Computed values

Ba<sub>2</sub>Ag<sub>2</sub>TiSe<sub>4</sub>S in #8, keeping the Ba<sub>2</sub>Ag<sub>2</sub>ZrSe<sub>4</sub>S lattice; optB88-vdW; mean density of states in a window of roughly ±0.2 eV centred on E<sub>F</sub>: 0.121 states/eV per atom
KNaSrCaCl<sub>6</sub> in #146; rMS-RPBEl (remark: doubtful); hole effective mass (harmonic mean over directions): 2.834 m_e
Y2IrPd3 in R-3m; PET-OMat-S (machine-learned potential); formation energy from the elements: -0.77 eV per atom
C7H8O2Te in P-1, at 1 GPa; HISS+SOC; electron band mass: 1.81 m_e
Li2TaO3 in C2/m, C2/m order; SevenNet-l3i5 (machine-learned potential); bulk modulus: 77 GPa
MoSe<sub>2</sub> in #187, pressure: 4 GPa; rev-vdW-DF2; electron band mass: 0.50 m_e [expt.: MoSe2 (1H monolayer, P63/mmc): electron mass 0.8 m_e (monolayer, temperature dependence of Shubnikov-de Haas oscillation amplitude)]
Fe<sub>5</sub>B<sub>2</sub> in #65; PBEsol+DMFT; maximum PM-phase persistent d-shell moment: 1.779 Bohr magnetons; maximum equal-time d-shell moment: 2.343 Bohr magnetons
Ge<sub>6</sub>SSe<sub>2</sub>Te<sub>3</sub> in #12; DFT (r2SCAN); formation energy from the elements: -0.05 eV per atom
AlBiO<sub>3</sub> in #12, (001) plane strained biaxially by +2%; TASK; electron band mass: 0.80 m_e
NbMo2C2 in R-3m; DFT (r2SCAN); density: 8.548 g/cm³; mean nearest-neighbor separation: 2.134 angstrom; a-axis length: 3.064 angstrom; lattice constant c: 22.14 angstrom; mean Nb-site bond distance (CN = 6): 2.228 angstrom
AgAlGeS4 in I-4; PBE0; theoretical E<sub>gap</sub>: 4.15 eV
CuMoO<sub>4</sub> in #125; DFT (r2SCAN); density: 5.877 g/cm³; mean nearest-neighbor separation: 1.880 angstrom; a-axis length: 5.132 angstrom; lattice constant c: 4.796 angstrom; mean Cu-site bond distance (CN = 8): 2.232 angstrom